First-principles data

Crystal  Space group  System  Theory  Remark  Result  observed
hexagonal AsNiPZr$_2$  P6$_3$/mmc, no. 194  -  MACE-MPA-0 (machine-learned potential)  -  volume 16.8 Å³/atom  -
Lu3Cu3SeS5  P31m  -  r²SCAN+D4  -  electron effective mass 0.72 m_e  -
tetragonal Fe$_3$Ta$_2$Zr  P4/mmm, no. 123  ferromagnetic  WC  -  magnetic moment 0.34 μB/atom  -
trigonal Au$_3$C$_6$LiN$_6$Pd  P312, no. 149  -  vdW-DF3-opt2  doubtful: the average over energy may be far from the value at the Fermi level itself, and can even change the other way  density of states within about 0.4 eV of the Fermi level 0.337 states/eV per atom  -
Au2ZnSiS4  I-4  -  DFT (PBEsol)  -  volume 19.9 Å³/atom  -
rhombohedral Ba$_4$Se$_3$  R$\bar{3}$m, no. 166  -  r2SCAN meta-GGA  -  density of states within about 0.2 eV of the Fermi level 0.466 states/eV per atom; shear modulus (Hill average) 10.84 GPa; Young's modulus (Hill average) 28.64 GPa; Poisson's ratio (Hill average) 0.321; longitudinal speed of sound in a polycrystal 3.048 km/s; transverse speed of sound in a polycrystal 1.564 km/s  -
orthorhombic Ba$_2$Cu$_3$In$_9$Sr  Fmm2, no. 42  -  DFT (PBEsol)  -  density of states within about 0.4 eV of the Fermi level 0.425 states/eV per atom  -
HfTi2PdNi3P4  Pm  -2% biaxial strain in the (001) plane  r2SCAN meta-GGA  -  volume 13.8 Å³/atom  -
tetragonal AlIrTaTc  P4/nmm, no. 129  -  optB88-vdW  doubtful: it includes the strain energy of another functional's geometry  energy relative to the F-43m order 21.88 meV/atom  -
tetragonal CuV$_5$  P4/mmm, no. 123  -  BEEF-vdW  -  volume 13.3 Å³/atom  -
tetragonal In$_2$Mg  I4/mmm, no. 139  uniaxial strain ∥ [110]: +4.5%, transverse dimensions constant  DFT (PBEsol)  -  density of states within about 0.2 eV of the Fermi level 0.453 states/eV per atom; mean Fermi velocity 11.01 10⁵ m/s; energy relative to the unstrained cell 7.732 meV/atom; uniaxial stress, positive in tension 2.059 GPa  -
1T-HfSe2  P-3m1  -  rev-vdW-DF2  -  lowest optical phonon at the zone centre (negative if imaginary) 94.72 cm⁻¹  -
cubic BePb$_3$S$_4$  P$\bar{4}$3m, no. 215  -  TPSS  -  formation energy -0.40 eV/atom  -
C14H12O8S4  P-1  +3.6% uniaxial strain along [100]  HSE06+D3(BJ)  -  calculated band gap 1.70 eV  -
monoclinic C$_3$H$_3$ClN$_2$O$_3$  P2$_1$/m, no. 11  -  rVV10  -  shear modulus (Hill average) 5.52 GPa; Young's modulus (Hill average) 14.56 GPa; Poisson's ratio (Hill average) 0.319  -
orthorhombic AgCu$_3$  Pmmn, no. 59  -  PET-OMat-S (machine-learned potential)  -  lowest optical phonon at the zone centre (negative if imaginary) 71.52 cm⁻¹  -
tetragonal AlGaRe$_2$Si$_2$  I$\bar{4}$m2, no. 119  -  DFT (PBEsol)  doubtful: the gap is so narrow that the bands may be inverted  electron effective mass 0.51 m_e  -
rhombohedral Mg$_2$S$_3$SeSn$_2$  R$\bar{3}$m, no. 166  -  WC  -  calculated band gap 0.00 eV  -
trigonal Ba$_2$InLi$_6$  P$\bar{3}$m1, no. 164  -  r2SCAN meta-GGA  -  lattice constant a 6.457 Å; lattice constant c 7.318 Å; density 2.709 g/cm³; longest distance from Li to its first shell of neighbours 3.918 Å  -
tetragonal Co$_2$GaNi  P4/mmm, no. 123  -  r2SCAN meta-GGA  -  density of states within about 0.2 eV of the Fermi level 0.736 states/eV per atom; mean Fermi velocity 2.441 10⁵ m/s; spin polarisation near the Fermi level -55.44 %; largest spin moment on one atom 1.762 μB  -
rhombohedral Hf$_4$IrNi$_3$  R$\bar{3}$m, no. 166  lattice parameters set to Ti$_4$IrNi$_3$ values  DFT (PBEsol)  -  density of states within about 0.2 eV of the Fermi level 0.842 states/eV per atom  -
rhombohedral CoPd$_2$PtS$_6$  R$\bar{3}$, no. 148  -  r2SCAN meta-GGA  -  density 6.372 g/cm³; mean distance to the nearest neighbour 2.333 Å; lattice constant a 6.008 Å; lattice constant c 16.48 Å; mean distance from the S site to its 4 nearest neighbours 2.404 Å  -
rhombohedral O$_8$Pd$_4$Sr  R$\bar{3}$m, no. 166  under biaxial strain of -1.5% in the (0001) plane  PET-MAD-S 1.6 (machine-learned potential)  -  volume 14.4 Å³/atom  -
tetragonal Cu$_2$O$_4$Sr  I4$_1$/a, no. 88  -  HSE06 hybrid DFT  -  onset of strong absorption (10 per μm) 2.530 eV; reflectance at 589 nm 24.52 %; refractive index at 589 nm 2.962; extinction coefficient at 589 nm 0.001; refractive index at 193 nm 1.253; extinction coefficient at 193 nm 0.707  -
triclinic HfS$_5$TeZr$_2$  P1, no. 1  P1 ordered phase, 67% dissimilar pairs  DFT-LDA  -  calculated band gap 0.57 eV  -
MoCoSi4  R-3m  -  DFT (PBEsol)  -  volume 14.0 Å³/atom  -
AlB2-type manganese diboride  -  +3.38% shear, axes [1$\bar{1}$00] and [0001]  HSE06 hybrid DFT  doubtful: the result may have an error that comes from the set-up or the analysis  largest spin moment on one atom 3.450 μB  unstrained MnB2 (P6/mmm): ordered moment 2.6 μB (powder, for Mn, neutron diffraction)
orthorhombic Co$_2$Mn$_3$Ni$_7$  Pmmm, no. 47  -  LAK  -  density of states within about 0.4 eV of the Fermi level 0.499 states/eV per atom; spin polarisation near the Fermi level -46.36 %; largest spin moment on one atom 3.551 μB  -
orthorhombic BBrH$_5$N  Cmc2$_1$, no. 36  -  r²SCAN+D3(BJ)  -  median energy of the optical transitions 10.04 eV  -
monoclinic AlMg$_2$Zn  P2$_1$/m, no. 11  P21/m ordered phase, 100% dissimilar pairs  r²SCAN-L  doubtful: it includes the strain energy of another functional's geometry  energy relative to the Amm2 order 4.063 meV/atom  -
monoclinic Ag$_2$GeSe$_8$SiSn$_2$  C2, no. 5  under biaxial strain of -1% in the (010) plane  r2SCAN meta-GGA  -  lattice constant a 8.791 Å; lattice constant b 10.69 Å; lattice constant c 8.742 Å; density 4.795 g/cm³; mean distance to the nearest neighbour 2.427 Å; shortest distance from Ge to its first shell of neighbours 2.369 Å  -
Ba3GeTe4  P4/mmm  -  r2SCAN meta-GGA  -  formation energy -1.45 eV/atom  -